Calculated properties

V4Rh(010) surface (space group C2/m, No. 12), 8.3 Å thick film by HSE06 -> calculated E_g 0.0 eV
ZrVS2Se2 (space group P2/m, No. 10), sheet, 2 ML by LDA -> net magnetization 0.2 μ_B/atom
MnPt5Ni6(010) surface (space group Cmmm, No. 65), 11.2 Å thick film by PBEsol+DMFT -> largest persistent d-electron local moment in the paramagnet 3.734 Bohr magnetons, largest instantaneous d-shell magnetic moment 3.867 Bohr magnetons
MgCN2 (space group P63/mmc), Sb substituting for Mg, 1 in 18 by PBEsol -> calculated widest band gap in the vicinity of the Fermi level 2.332 eV, calculated energy gap between occupied and unoccupied states 0.318 eV
ScPtPd2 (space group P4/mmm), neutral Pd vacancy, 32-atom cell by r²SCAN -> N(E) within ~0.4 eV of E_F 0.588 states/eV per atom
MgGd3AlS7 (space group P63, No. 173) by PBEsol -> unit-cell parameter a 9.644 Å, unit cell dimension c 6.082 Å
Mo2CrS2Se4 (space group P3m1), Sb substituting for Se (site 2 of 4), 1 in 16 by CAM-B3LYP (remark: doubtful: the moment doesn't fit the electron count, so bands are partly filled on this k-mesh) -> calculated energy gap between occupied and unoccupied states 0.000 eV, total magnetic moment per cell 8.5 Bohr magnetons, maximum local spin moment 2.748 Bohr magnetons
Au6Sn3Bi(010) surface (space group Cmc21, No. 36), 10.8 Å thick film by HISS (remark: doubtful) -> N(E) within ~0.2 eV of E_F 0.251 states/eV per atom
Sc2SbS(001) surface (space group Pnma, No. 62), 13.1 Å thick film by r²SCAN -> work function φ 2.4 eV
HfTaSi(001) surface (space group I4/mmm, No. 139), 14.5 Å thick film by HSE06 (remark: doubtful: it includes the strain energy of another functional's geometry) -> specific surface energy 2.1 J m-2
HfIrAl2 (space group Cmcm), Ni substituting for Ir, 1 in 8 by HSE06 -> ΔE_sub 0.9 eV
BeHgZn3Te5(100) surface (space group Imm2, No. 44), 8.5 Å thick film by PBEsol -> specific surface energy 0.3 J m-2
Y5RuCu4, (110) film, t ≈ 7 Å, outermost Cu atoms replaced with Pd by optPBE-vdW -> N(E) within ~0.2 eV of E_F 0.726 states/eV per atom
Y2ScInN4(100) surface (space group Pmm2, No. 25), 11.9 Å thick film by r2SCAN+D3(BJ) -> calculated minimum direct energy gap 1.647 eV
Ta3TiC4(11-20) surface (space group R-3m, No. 166), 4.7 Å thick film by PBEsol -> specific surface energy 3.9 J m-2
A15 V3Pt (space group Pm-3n, No. 223) by PBEsol+DMFT -> largest persistent d-electron local moment in the paramagnet 0.288 Bohr magnetons, largest instantaneous d-shell magnetic moment 1.899 Bohr magnetons, quasiparticle mass renormalization 1.319
CsPb2Cl5 (space group Immm), (100) surface, 8.7 Å film by PET-OMAD-S+D3(BJ) (machine-learned potential) -> specific surface energy 0.3 J m-2
LaLuO3 (space group P63/mmc, No. 194) by r²SCAN -> calculated minimum direct energy gap 3.706 eV; vs lab value: LaLuO3 (Pnma): optical gap = 5.6 eV (at an unstated temperature, on a single crystal)
HgAlBSnO6 (space group R3, No. 146) by r²SCAN -> heat of formation -1.9 eV per atom
Hg3Zn5S5Se3 (space group P3m1, No. 156), Br substitutional on Se (next to 4 Hg), on 1 of 9 sublattice sites by r²SCAN -> unit-cell parameter a 3.977 Å, unit cell dimension c 27.09 Å, doped-site bond distance d_avg, averaged over the 4 nearest neighbours 2.971 Å, volume change per atom 0.907 %
Mn3Ni(100) surface (space group I4/mmm, No. 139), 8.7 Å thick film by PBEsol (remark: doubtful) -> specific surface energy 3.1 J m-2
ordered Hg0.5Zn0.5S (space group Pmn21, No. 31) by PBEsol (remark: without LO-TO splitting) -> maximum zone-center phonon frequency (no LO-TO splitting) 319 cm^-1
In2Ga4Te5Se (space group Cm, No. 8), sheet, 2 ML by r2SCAN+D3(BJ) -> m_h* (harmonic average over directions) 0.669 mₑ
TaSn2(0001) surface (space group P6422, No. 181), 7.4 Å thick film by PBEsol -> N(E) within ~0.2 eV of E_F 1.140 states/eV per atom